Lattice constant a, by material and method

BaCo2P2 (I4/mmm)
- calculated, GGA-PBEsol: 3.741 Å
- expt.: 3.804 Å (ThCr2Si2 type, polycrystal, powder XRD Rietveld)
- expt.: 3.806 Å (ThCr2Si2-type tetragonal, powder XRD)

HfMnGe (P-62m)
- calculated, GGA-PBEsol: 6.536 Å
- expt.: 6.699 Å

DyNi4As2 (P42/mnm)
- calculated, GGA-PBE: 7.229 Å
- expt.: 7.239 Å (X-ray diffraction)

SrFe4Sb12 (Im-3)
- calculated, GGA-PBE: 9.218 Å
- expt.: 9.178 Å (filled skutterudite)